Computed values

We ran r2SCAN on TlK3P2O7 in C2221 and found that its formation energy is -2.28 eV/atom.
We ran r2SCAN+rVV10 on LiFrTe in P4/nmm and found that its electrons per atom (filled shells, Te 5s) is 1.8, its band centre from the valence band top (filled shells, Te 5s) is -9.56 eV, its electrons per atom (filled shells, Te 5p) is 5.3 and its band centre from the valence band top (filled shells, Te 5p) is -0.95 eV.
When Mn2ZrMgGe2 in P4mm is calculated with r2SCAN, the mean Bader basin volume (Mg) is 6.2 Å³, the mean Bader basin volume (Zr) is 16.1 Å³, the mean Bader basin volume (Mn) is 14.0 Å³ and the mean Bader basin volume (Ge) is 26.7 Å³.
When BiAmO2Cl2 in P4mm is calculated with r2SCAN, the hole mass (in the ab plane) is 6.9 m_e and the hole mass (along c) is 26 m_e.
When bcc thorium is calculated with r2SCAN, the colour CIELAB (L*) is 90, the colour CIELAB (a*) is -2, the colour CIELAB (b*) is 0.00 and the colour CIELAB (C*) is 2.
We ran r2SCAN+rVV10 on Ra2Ca2Sb2O in I4/mmm and found that its distance to the next valence band is 0.00 eV.
We ran r2SCAN on Al2InPd5Ca2 in P4/mbm and found that its states at the Fermi level per eV per atom of its element (Ca 3d) is 0.24, its states at the Fermi level per eV per atom of its element (Pd 4d) is 0.16, its states at the Fermi level per eV per atom of its element (In 5s) is 0.072, its states at the Fermi level per eV per atom of its element (In 5p) is 0.31 and its states at the Fermi level per eV per atom of its element (Al 3p) is 0.42.
When Zn12Gd in I4/mmm is calculated with r2SCAN, the bulk modulus is 94 GPa.
We ran r2SCAN+U on CrNa2Cl6 in P21/c and found that its electron mass (along c) is 1.9 m_e, its electron mass (along b) is 4.5 m_e and its electron mass (normal to the bc plane) is 15 m_e.
We ran r2SCAN+U on VPO4·2H2O in P21/c and found that its elastic constant (C46) is 1.7 GPa.
When zinc aluminum telluride (ZnAl2Te4) in Fd-3m is calculated with r2SCAN+rVV10, the band centre from the valence band top (filled shells, Te 5p) is -2.45 eV.
When Pb4ScTa3O13 in R3m is calculated with r2SCAN, the mean Bader basin volume (Pb) is 22.0 Å³, the mean Bader basin volume (Sc) is 8.5 Å³, the mean Bader basin volume (Ta) is 9.0 Å³ and the mean Bader basin volume (O) is 13.6 Å³.
We ran r2SCAN on CuCo in P3m1 and found that its nearest neighbours (Co–Co) is 2.44 Å and its nearest neighbours (Cu–Cu) is 2.50 Å.
When Ru2Zr3Sc2 in C2/m is calculated with r2SCAN, the interband ε2 (3 eV) is 18 and the interband ε2 (5 eV) is 9.2.
When Bi2MnCa in P4/nmm is calculated with r2SCAN+rVV10, the largest spin moment within a sphere is 4.23 μB. Measurements on it find an ordered moment of 3.68 μB (single crystal, for Mn, 50 K, single-crystal neutron diffraction).
We ran r2SCAN+rVV10 on NaH2Cl3 in P21/m and found that its mean electron effective mass is 0.54 m_e.
When InMg2Sc in Amm2 is calculated with r2SCAN, the mean Bader basin volume (Sc) is 15.5 Å³, the mean Bader basin volume (Mg) is 12.3 Å³ and the mean Bader basin volume (In) is 42.3 Å³.
When tantalum oxide dichloride (TaOCl2) in C2/m is calculated with r2SCAN+rVV10, the volume is 19.9 Å³/atom.
We ran r2SCAN on NiCrV2 in P4/mmm and found that its absorption of a small sphere in water (400 to 700 nm) is 8.1 μm²/μm³ and its absorption of a small sphere in water (700 to 1350 nm) is 4.6 μm²/μm³.
We ran r2SCAN shifted to the HSE06 gap on Ca2BaCs3H9 in P-3m1 and found that its onset of direct absorption at 1 per μm is 3.78 eV, its theoretical onset above band gap is 0.02 eV, its onset of direct absorption at 10 per μm is 4.29 eV, its direct absorption at 589 nm is 0.00 per μm and its efficiency of an ideal solar cell 0.5 μm thick by direct absorption is 0.3 %.
We ran r2SCAN on BaCu4SbP2 in P4/mmm and found that its nearest neighbours (Cu–P) is 2.28 Å, its nearest neighbours (Cu–Sb) is 2.67 Å and its nearest neighbours (Ba–P) is 3.39 Å.
We ran r2SCAN on AlY2Si in Amm2 and found that its net magnetic moment is 0.00 μB/atom.
When NpY3Na3Se8 in R-3m is calculated with r2SCAN+rVV10 shifted to the HSE06 gap, the refractive index at 589 nm (across c) is 2.59 and the refractive index at 589 nm (along c) is 2.35.
We ran r2SCAN on Zn2SrBaSi2 in P-3m1 and found that its bulk modulus is 52 GPa.
We ran r2SCAN+rVV10 on ScFrPo2 in P63/mmc and found that its distance to the next valence band is 0.00 eV.
We ran r2SCAN on Ta4GaC3 in P63/mmc and found that its colour CIELAB (L*) is 81, its colour CIELAB (a*) is -4, its colour CIELAB (b*) is 2 and its colour CIELAB (C*) is 4.
We ran r2SCAN+rVV10 on Tb4SiBr6 in Pbam and found that its absorption of a small sphere in water (400 to 700 nm) is 17 μm²/μm³ and its absorption of a small sphere in water (700 to 1350 nm) is 9.2 μm²/μm³.
We ran r2SCAN+rVV10 on C4H8N10O4 in P21/c and found that its bulk over shear modulus is 2.06, its longitudinal sound speed is 4.69 km/s, its transverse sound speed is 2.55 km/s, its mean sound speed is 2.84 km/s, its Debye temperature is 402 K and its minimum lattice thermal conductivity is 1.2 W/(m K).
We ran HSE06 on CaNi(SeO4)2 in R-3 and found that its theoretical least direct gap is 5.28 eV.
We ran r2SCAN on InEu3O6 in Cmc21 and found that its theoretical least direct gap is 0.33 eV.
When HfZn2F8 in C2/m is calculated with r2SCAN, the energy above hull is 68 meV/atom, the cohesive energy is 4.68 eV/atom, the density is 5.53 g/cm³ and the formation energy with spin-orbit coupling is -3.196 eV/atom.
When GaPt3Sr3 in C2/m is calculated with r2SCAN, the volume is 24.8 Å³/atom.